Calculations on marcasite-type ruthenium diantimonide with AM05 yield an average volume per atom of 20.9 Å³ per atom. Experiment gives it a volume of 21.05 Å³/atom (diffraction).

Calculations on EuMg₂Sb₂ (P-3m1) with r2SCAN+D4 yield an average volume per atom of 29.2 Å³ per atom. In the lab, it shows a volume of 29.49 Å³/atom (diffraction).

Calculations on CrSi (P213) with HSE06+D3 yield an average volume per atom of 12.0 Å³ per atom. Experiment gives it a volume of 12.33 Å³/atom (diffraction).

Calculations on C15 HfZn2 (Fd-3m) with BLYP yield an average volume per atom of 17.3 Å³ per atom. When HfZn2 (Fd-3m) is measured, the volume is 16.34 Å³/atom (diffraction).

Calculations on baddeleyite-type hafnium dioxide with B3LYP yield an average volume per atom of 11.9 Å³ per atom. Experimentally, HfO2 (P21/c) has a volume of 11.53 Å³/atom (diffraction).

Calculations on URu₂Si₂ (I4/mmm) with B3LYP yield an average volume per atom of 17.2 Å³ per atom. Experimentally, it has a volume of 16.37 Å³/atom (diffraction).

With MACE-MPA-0 (a learned potential that was trained on PBE), at its own relaxed structure and not DFT's, we obtain for thallous oxide (R-3m) an average volume per atom of 26.6 Å³ per atom. Measurements on it find a volume of 22.51 Å³/atom (diffraction).

Calculations on B1 potassium hydride with RPBE yield an average volume per atom of 25.0 Å³ per atom. Experimentally, it has a volume of 23.15 Å³/atom (diffraction).

Calculations on CaMg₂Bi₂ (P-3m1) with revTPSS yield an average volume per atom of 30.0 Å³ per atom. In experiments on CaMg2Bi2 (P-3m1), the volume is 29.57 Å³/atom (173 K, diffraction).

Calculations on MoPt (Pmma) with r2SCAN+D4 yield an average volume per atom of 15.0 Å³ per atom.

Calculations on barium nickel fluoride (Cmc2₁) with r2SCAN+U yield an average volume per atom of 14.6 Å³ per atom. Measurements on it find a volume of 14.59 Å³/atom (296 K, diffraction).

Calculations on trinickel silicide (Pm-3m) with OFR2 yield an average volume per atom of 10.4 Å³ per atom.

Calculations on copper diphosphide (P2₁/c) with HSE06 yield an average volume per atom of 16.2 Å³ per atom. Measurements on it find a volume of 16.14 Å³/atom (diffraction).

Calculations on UO2 (Fm-3m) with PBE0 yield an average volume per atom of 13.6 Å³ per atom. Experimentally, UO2 (Fm-3m) has a volume of 13.63 Å³/atom (diffraction).

Calculations on ulexite (NaCaB₅O₆(OH)₆·5H₂O) with r2SCAN0 yield an average volume per atom of 8.3 Å³ per atom. Measurements on it find a volume of 8.61 Å³/atom (diffraction).

Calculations on Ru₂TiSi (Fm-3m) with revPBE+D3 yield an average volume per atom of 12.8 Å³ per atom.

Calculations on ScPd (Pm-3m) with r2SCAN0 yield an average volume per atom of 17.8 Å³ per atom. When it is measured, the volume is 17.69 Å³/atom (diffraction).

With PBE, we obtain for B20 RuGe (P2₁3) an average volume per atom of 14.7 Å³ per atom.

Calculations on Ru₂MnGe (Fm-3m) with MACE-MPA-0 (a learned potential that was trained on PBE), at its own relaxed structure and not DFT's yield an average volume per atom of 13.7 Å³ per atom.

With vdW-DF-cx, we obtain for LaIr2 (Fd-3m) an average volume per atom of 18.7 Å³ per atom. When LaIr2 (Fd-3m) is measured, the volume is 18.92 Å³/atom (diffraction).

Calculations on rutile-type chromium dioxide with PBEsol yield an average volume per atom of 9.3 Å³ per atom. Experiment gives it a volume of 9.50 Å³/atom (diffraction).

With revPBE, we obtain for L12 PdCu₃ an average volume per atom of 13.2 Å³ per atom. Measurements on it find a volume of 12.56 Å³/atom (diffraction).

With vdW-DF-cx, we obtain for K2Mg(CO3)2 (R-3m) an average volume per atom of 12.1 Å³ per atom.

With r2SCAN+D3, we obtain for alpha-quartz-type gallium orthoarsenate an average volume per atom of 13.4 Å³ per atom. Experimentally, it has a volume of 13.63 Å³/atom (293 K, diffraction).

Calculations on Yb₂CdS₄ (Fd-3m) with rev-vdW-DF2 yield an average volume per atom of 24.5 Å³ per atom. In the lab, it shows a volume of 24.24 Å³/atom (diffraction).

Calculations on strontium yttrium niobate (P2₁/c) with r2SCANh yield an average volume per atom of 14.0 Å³ per atom. As measured, Sr2YNbO6 (P21/c) has a volume of 14.05 Å³/atom (293 K, diffraction).

Calculations on AuI (P42/ncm) with r2SCANh yield an average volume per atom of 35.2 Å³ per atom. In experiments on it, the volume is 32.48 Å³/atom (diffraction).

With r²SCAN, we obtain for rhombohedral bismuth iodide (R-3) an average volume per atom of 46.5 Å³ per atom. In the lab, it shows a volume of 42.23 Å³/atom (diffraction).

Calculations on antifluorite magnesium stannide with LDA yield an average volume per atom of 24.6 Å³ per atom. Experimentally, it has a volume of 25.73 Å³/atom (diffraction).

Calculations on cesium sodium bismuth chloride (Fm-3m) with revPBE yield an average volume per atom of 36.5 Å³ per atom. Experiment gives it a volume of 31.87 Å³/atom (298 K, diffraction).

With MS2, we obtain for MgCu2-type TmPt₂ an average volume per atom of 17.8 Å³ per atom. When TmPt2 (Fd-3m) is measured, the volume is 17.97 Å³/atom (diffraction).

Calculations on Ba₂HgS₅ (Pnma) with LAK yield an average volume per atom of 29.1 Å³ per atom. Measurements on Ba2HgS5 (Pnma) find a volume of 27.67 Å³/atom (293 K, diffraction).